Computed values

Ti3CN2 (P-3m1, #164)
functional: PBEsol+SOC
density of states N(E) averaged over approximately EF ± 0.2 eV: 0.373 states/eV per atom

Li (lithium) (Im-3m, #229)
functional: PBE
density of states N(E) averaged over approximately EF ± 0.2 eV: 0.479 states/eV per atom
average band velocity magnitude at EF: 8.398 10⁵ m/s
Drude ħω_p (rms average over x, y and z): 6.724 eV
direction-averaged resistivity scaling figure of merit (ρ0λ): 9.413 10⁻¹⁶ Ω m²
lab value: plasma energy = 6.4 eV (by fitting optical data)

Ca3MgGe2 (Pn-3m, #224)
functional: PBEsol
speed of sound (shear waves, polycrystal): 2.602 km/s
Debye temperature ΘD from the average sound velocity: 284.0 K

Co3RuAl4 (Im-3m, #229)
functional: PET-OMAD-S (machine-learned potential)
cell volume per atom: 11.8 A^3/atom

Cr3Si-type Nb3Sb, -2.4% uniaxial strain along [001]
functional: PBE
remark: doubtful
density of states N(E) averaged over approximately EF ± 0.2 eV: 0.477 states/eV per atom

ordered K1.75Li0.25S (P-43m, #215)
functional: vdW-DF2
ΔEf: -1.42 eV per atom

WTaN2 (P3m1)
functional: vdW-DF-cx
cell volume per atom: 12.3 A^3/atom

hexagonal indium nitride, -0.5% uniaxial strain along [0001]
functional: PBEsol
average lateral strain: 0.143 %